Task: estimate the r²SCAN result for VAl$_{12}$ in P6$_{3}$/m, #176.
Answer: formation energy -0.02 eV/atom

Task: estimate the r²SCAN result for Re$_{5}$B$_{6}$ in P6$_{3}$/mmc, #194.
Answer: formation energy -0.38 eV/atom

Task: estimate the PBEsol result for Hf$_{2}$Ta$_{2}$C$_{3}$As in P6$_{3}$/mmc, #194.
Answer: shear modulus 154 GPa and Young's modulus 382 GPa

Task: estimate the r²SCAN result for Na$_{2}$CuAs in Cmcm, #63.
Answer: net magnetic moment 0.00 μB/atom

Q: What does r²SCAN give for Mo14Al11B14 in Cmmm?
A: The net magnetic moment is 0.00 μB/atom.

Task: estimate the r2SCAN+rVV10 result for the LiRuZnSb(110) surface in F$\bar{4}$3m, #216.
Answer: surface energy 0.99 J/m2

Q: What does r²SCAN give for Ca2NiPdGe2 in P-4m2?
A: The volume is 20.2 Å³/atom.

Q: What does r²SCAN give for the FeNiAl$_{2}$(110) surface in Fm$\bar{3}$m, #225?
A: The surface energy is 1.98 J/m2.

Q: What does r²SCAN give for Y$_{2}$Zr$_{2}$N$_{3}$ in C2/m, #12?
A: The shear modulus is 106 GPa and the Young's modulus is 260 GPa.

Task: estimate the HSE06 result for CaAl2Si2O7(OH)2·H2O in Pna21.
Answer: calculated band gap 7.13 eV

Q: What does r2SCAN+rVV10 give for KIrTe$_{2}$ in R$\bar{3}$m, #166?
A: The volume is 27.7 Å³/atom.

Task: estimate the strained cells' stresses (r2SCAN+rVV10) result for Hg$_{2}$Cd$_{5}$Zn$_{2}$Te$_{3}$Se$_{6}$ in P1, #1 (temperature: 300, carriers: electrons, doping: 19).
Answer: longitudinal modulus, as AMSET was given it 74 GPa

Task: estimate the r2SCAN+rVV10 result for the (0001) surface of YSc2In3Se6 in P63/mcm.
Answer: surface energy 0.24 J/m2

Task: estimate the r²SCAN result for TlAlO$_{2}$ in R32, #155.
Answer: volume 14.8 Å³/atom
Experimentally, TlAlO2 (R-3m) has a volume of 14.90 Å³/atom (diffraction).

Task: estimate the r²SCAN result for Ti$_{2}$VN$_{3}$ in C2/m, #12.
Answer: bulk modulus 278 GPa

Q: What does HSE06 with spin-orbit coupling where it matters, at 300 K give for tellurite (tellurium dioxide) (carriers: electrons)?
A: The density-of-states mass of the electrons in HSE06 is 0.57 mₑ.